Computed values

With HSE06@PBE, we obtain for K1 La1 O6 Sn2 (space group I4̄2m, tetragonal) a theoretical smallest direct gap of 3.353 eV.
Calculations on C10H8Br2F2Sb2Pt (space group P-1) (+2% biaxial strain in the (100) plane) with HSE06+D3 yield a theoretical smallest direct gap of 0.957 eV, an energy relative to the unstrained cell of 0.393 meV/atom and a mean in-plane stress, positive in tension of 0.349 GPa.
With r2SCAN meta-GGA, we obtain for lonsdaleite (C) a theoretical smallest direct gap of 5.187 eV. When C (diamond, Fd-3m) is measured, the smallest direct gap is 7.3 eV (Γ25'v to Γ15c).
Calculations on Ca2 O10 P2 U1 (space group C2/m, monoclinic) with HISS yield a theoretical smallest direct gap of 5.343 eV and a hole mass (harmonic mean over directions) of 2.830 m_e.
Calculations on fcc Ar with rVV10 yield a theoretical smallest direct gap of 8.321 eV. Experimentally, Ar (Fm-3m) has a band gap of 14.2 eV (fcc).
Calculations on ordered CoPTe₀.₆₂₅Se₀.₃₇₅ (space group P1, triclinic) (-3% (001) biaxial strain, out-of-plane dimension fixed) with TPSSh yield a theoretical smallest direct gap of 1.173 eV.
With optB88-vdW, we obtain for Br6 C6 (space group P2₁/c, monoclinic) (at the lattice parameters of C₆I₆) a theoretical smallest direct gap of 2.664 eV.
With WC, we obtain for As4 S1 Sc4 Zn1 (space group R3m, rhombohedral) a theoretical smallest direct gap of 1.266 eV.
Calculations on ordered KTa₀.₇₅Nb₀.₂₅O₃ (space group Im3̄m, cubic) (under biaxial strain of -2% in the (111) plane) with r2SCAN meta-GGA yield a theoretical smallest direct gap of 2.433 eV.
With r2SCAN+rVV10, we obtain for As1 Ge1 H1 K2 (space group P2₁/m, monoclinic) (at the lattice parameters of Rb₂AsGeH) a theoretical smallest direct gap of 0.556 eV.
With RS-DDH, we obtain for ordered K₀.₄Na₀.₆Br (space group C2/m, monoclinic) a theoretical smallest direct gap of 6.915 eV.
With SCAN, we obtain for ordered AgAl₀.₅Ga₀.₅Se₂ (space group I4̄, tetragonal) a theoretical smallest direct gap of 1.172 eV.
With DFT-LDA, we obtain for beta-MgMoO₄ ([100] axis strained by +4.5%, remaining dimensions unchanged) a theoretical smallest direct gap of 3.686 eV. Measurements on MgMoO4 (C2/m) find an optical gap of 4.97 eV (the energy at which the edge's Urbach tails converge, from 100 to 500 K, by optical absorption, on a single crystal).
Calculations on Ag1 Br5 Mg2 (space group Cmcm, orthorhombic) with optB88-vdW yield a theoretical smallest direct gap of 2.426 eV.
Calculations on C₁₀H₆S₂ (space group P1̄, triclinic) (at a pressure of 0.5 GPa) with GW (G₀W₀@r2SCAN) yield a theoretical smallest direct gap of 4.428 eV.
With r2SCANh, we obtain for InGaB2As4 (space group Cm) (at 10 GPa) a theoretical smallest direct gap of 1.027 eV and a median energy of the optical transitions of 5.261 eV.